First-principles data

tetragonal Ga$_{2}$AlSb$_{3}$ in I$\bar{4}$m2, #119, [100] axis strained uniaxially by +1.2%; DFT (PBEsol); calculated band gap: 0.29 eV
monoclinic Ba$_{9}$TeSe$_{2}$ in C2/m, #12; DFT (PBEsol); density of states within about 0.4 eV of the Fermi level: 1.310 states/eV per atom; shear modulus (Hill average): 5.24 GPa; Young's modulus (Hill average): 13.84 GPa; highest zone-centre vibration of the computed cell: 122.8 cm⁻¹; energy of mixing from Ba3Se and Ba3Te in the R-3m structure: 3.036 meV/atom; Poisson's ratio (Hill average): 0.321
hexagonal Ga$_{2}$S$_{3}$, (11$\bar{2}$0) plane strained biaxially by -1%; DFT (PBEsol) (remark: doubtful); mean distance to the nearest neighbour: 2.245 Å; shortest distance from Ga to its first shell of neighbours: 2.202 Å
monoclinic Ba$_{2}$Ca$_{2}$Au$_{4}$AsP$_{3}$ in Cm, #8; DFT (PBEsol); shear modulus (Hill average): 37.90 GPa; Young's modulus (Hill average): 96.31 GPa; highest zone-centre vibration of the computed cell: 296.0 cm⁻¹; energy of mixing from BaCaAu2As2 and BaCaAu2P2 in the P-3m1 structure: 2.246 meV/atom; Poisson's ratio (Hill average): 0.271; longitudinal speed of sound in a polycrystal: 3.891 km/s
SrMg4S3O2 in Cm; DFT (r2SCAN); mean electronic relative permittivity: 4.330; long-wavelength refractive index (mean over directions): 2.081
LiHfPdAl in F-43m; sX-LDA; calculated band gap: 0.49 eV
Ruddlesden-Popper Sr$_{2}$TiO$_{4}$; LAK; calculated band gap: 2.54 eV [measured: band gap = 3.33 eV (Ruddlesden-Popper n=1 layered perovskite, tetragonal, powder, UV-Vis diffuse reflectance)]
orthorhombic ZrTiW in Imma, #74; HISS; density of states within about 0.2 eV of the Fermi level: 1.174 states/eV per atom
3R-NbS$_{2}$, (0001) plane strained biaxially by -0.5%; DFT (r2SCAN); density of states within about 0.2 eV of the Fermi level: 0.900 states/eV per atom; mean Fermi velocity: 2.242 10⁵ m/s
cubic RuSn in Pm$\bar{3}$m, #221; DFT (r2SCAN); volume: 16.5 Å³ per atom
orthorhombic Sb$_{2}$Se$_{3}$ in Pnma, #62, [001] axis strained uniaxially by +2%; MACE-MPA-0+D3(BJ) (machine-learned potential); volume: 27.6 Å³ per atom [measured: unstrained Sb2Se3 (Pnma): volume = 27.09 Å³/atom (diffraction)]
MgSc2O4 in Cmcm; DFT (LDA) (remark: doubtful: it includes the strain energy of another functional's geometry); energy of formation: -3.77 eV per atom
Fe3As2 in P-3m1, on the lattice of Ru3As2; DFT (r2SCAN); calculated band gap: 0.00 eV
CsMgZn3Sb3 in Pmm2, on the lattice of CsMgZn3As3; DFT (r2SCAN); density of states within about 0.2 eV of the Fermi level: 0.060 states/eV per atom
tetragonal Cu$_{2}$SnGeTe$_{4}$ in I$\bar{4}$2m, #121; DFT (PBEsol) (remark: without LO-TO splitting); top optical phonon: 184 cm⁻¹
orthorhombic Sr$_{2}$Ag$_{2}$AsPO$_{8}$ in Amm2, #38, [010] axis strained uniaxially by -2%; DFT (PBEsol); calculated band gap: 1.50 eV
hexagonal Mo$_{2}$RhC in P6$_{3}$/mmc, #194; DFT (LDA); energy of formation: -0.10 eV per atom
kawazulite (Bi$_{2}$Te$_{2}$Se); r2SCAN+D4; volume: 33.3 Å³ per atom
monoclinic Ba$_{2}$Cu$_{3}$AgO$_{4}$ in C2/m, #12, P = 3 GPa; PET-OMat-S (machine-learned potential); lowest optical phonon at the zone centre (negative if imaginary): 29.54 cm⁻¹
hexagonal RbAgTe in P$\bar{6}$m2, #187; DFT (LDA); hole mass (harmonic mean over directions): 0.241 m_e; shear modulus (Hill average): 17.35 GPa; Young's modulus (Hill average): 44.15 GPa; elastic constant C11: 85.39 GPa; elastic constant C12: 42.44 GPa
trigonal Hg$_{4}$STe$_{3}$ in P3m1, #156; MACE-MPA-0 (machine-learned potential); energy of formation: -0.15 eV per atom
LiCuGa2SeS3 in P1; SevenNet-0 (machine-learned potential); transverse speed of sound in a polycrystal: 2.419 km/s; elastic Debye temperature: 294.4 K
Cu₂ThBr₆ in P3̄1m, #162; optB88-vdW; mean electron mass: 0.39 electron masses
orthorhombic NbCrCo in Imma, #74, P = 3 GPa; DFT (PBEsol) (remark: without LO-TO splitting); top optical phonon: 346 cm⁻¹